First-principles data

Al2NbTi3 in P-3m1, No. 164 by PBEsol → ωln 20.3 meV, clean-limit London penetration depth 87 nm, ξ0 (clean limit) 37 nm, superconducting gap variation over the Fermi surface 36 %, λep⟨(ħω)²⟩ 340 meV²
BeAl2SiN4 in I-42m by diffusion Monte Carlo on cohesion (with LDA's fixed nodes, against r2SCAN) → diffusion Monte Carlo correction to the cohesive energy -0.02 eV/atom
Ag3AsSe4 in Pmn2_1, No. 31 by r2SCAN → electronic contribution to the dielectric constant from r2SCAN 10.40
Al2C3Ti5 MAX phase by r2SCAN → ΔHf -0.85 eV/atom
AgAs2In3Se2 in P-4m2, No. 115 by r2SCAN+rVV10 → density ρ 5.66 g/cc, decomposition energy (negative if stable) 11 meV atom⁻¹, cohesive energy Ec 3.25 eV/atom
Nb3Sb2Te5 in I-43m, No. 217 by r2SCAN+D4 → bulk modulus K 101 GPa
CuORb in I4/mmm, No. 139 by r2SCAN → ΔE for O2 release 5.45 eV per molecule, first-step weight loss due to O2 release 3.2 %
Bi2Ge3Se6 in R3m, No. 160 by optB86b-vdW → density ρ 6.54 g/cc, decomposition energy (negative if stable) 46 meV atom⁻¹, N(EF) 0.19 per eV per atom
AgGaMgSe3 in C222_1, No. 20, light: 520, lifetime: 1, gap: HSE06, bands: semilocal by AMSET (on r2SCAN's bands) → μn in the cell 367.3 cm2/V·s, hole mobility μp in the solar cell 13.6 cm2/V·s
full-Heusler Co2GaMn by PBEsol+DMFT at 600 K with a fixed double counting, paramagnetic → energy gap from paramagnetic DMFT 0.0 eV, largest DMFT instantaneous on-site magnetic moment (z component) 3.50 μB, long-time local moment from DMFT 3.29 μB; vs measured: band gap = 0 eV (a metal, no gap)
Ir2LiO6 in P321, No. 150 by r2SCAN → density ρ 9.30 g/cc, decomposition energy (negative if stable) 36 meV atom⁻¹, cohesive energy Ec 4.66 eV/atom, N(EF) 0.59 per eV per atom
AuK3Sn4 in Pmmn, No. 59 by r2SCAN → ΔHf -0.39 eV/atom
pyrochlore Ca2O7Ru2 by HSE06 → calculated Eg^dir 0.93 eV, density ρ 4.98 g/cc, decomposition energy (negative if stable) 22 meV atom⁻¹
Bi3SbS6 in P21/m by HSE06, with r2SCAN's spin-orbit correction → calculated absorber band gap in the cell 1.26 eV
CaZrP2 in R-3m by r2SCAN → G 59 GPa, elastic modulus (E) 144 GPa
CCrV in P2_12_12, No. 18 by PBEsol → density ρ 6.36 g/cc, decomposition energy (negative if stable) 50 meV atom⁻¹, N(EF) 0.62 per eV per atom
PbZnF6 in R-3 by derived from the RPA on formation and cohesion (on r2SCAN's orbitals) → formation energy per fluorine atom in the random phase approximation -2.87 eV
TaTe6Zr2 in P-31m, No. 162, no spin by r2SCAN → ΔHf -0.82 eV/atom
B6BaNi12 in R-3m, No. 166 by r2SCAN → bulk modulus K 173 GPa
L21 Co2MnSn, u: 3.0, double counting: fixed, bands: r2scan, kelvin: 600 by r2SCAN+DMFT at 600 K with U = 3 eV and a fixed double counting → relative DMFT spectral weight of the magnetic ions at the poorer gap edge (taken as 0 for no gap or a gap set by a wide band) 0.00 %
(001) Cl4P2 surface in P2_1/c, No. 14 by r2SCAN+rVV10 → surface energy per unit area 0.11 J/m2
Ge2Mn13 in P-1, No. 2 by r2SCAN → V/N 14.8 Å³/atom
Ba2PtB10 in Pbam, temperature: 300, bands: hse06 by Boltzmann transport at a constant relaxation time (r2SCAN's bands fitted to HSE06's, with spin-orbit coupling) → intrinsic (undoped) thermoelectric power at 300 K -37 uV/K
(110) AlCo2Si surface in Fm-3m, No. 225 by r2SCAN → surface energy per unit area 1.95 J/m2
Hf6TcFe5 in Immm by r2SCAN → bulk modulus K 184 GPa
(11-20) MnS surface in P6_3/mmc, No. 194 by r2SCAN → IP 5.54 eV
AgF3Mg in R-3c, No. 167 by r2SCAN → net magnetization 0.00 μ_B/atom
HgLaRh in P-62m, No. 189 by r2SCAN → V/N 22.9 Å³/atom
GaH5Na2 in I4_1/amd, No. 141 by the RPA on a reaction (on r2SCAN's orbitals) → RPA decomposition energy per H2 released -0.07 eV per molecule
FeIr7 in Fm-3m by r2SCAN → largest site-resolved magnetic moment 3.39 μB, net magnetization 0.00 T, unsigned degree of spin polarisation at EF 0.00 %, E(lowest non-FM order) − E(FM) -100 meV per magnetic atom
AlFe14Ge in Cmmm, No. 65 by r2SCAN → V/N 11.9 Å³/atom
BaGe4Rh2S6 in Pbca, No. 61 by r2SCAN+rVV10 → ΔHf -0.90 eV/atom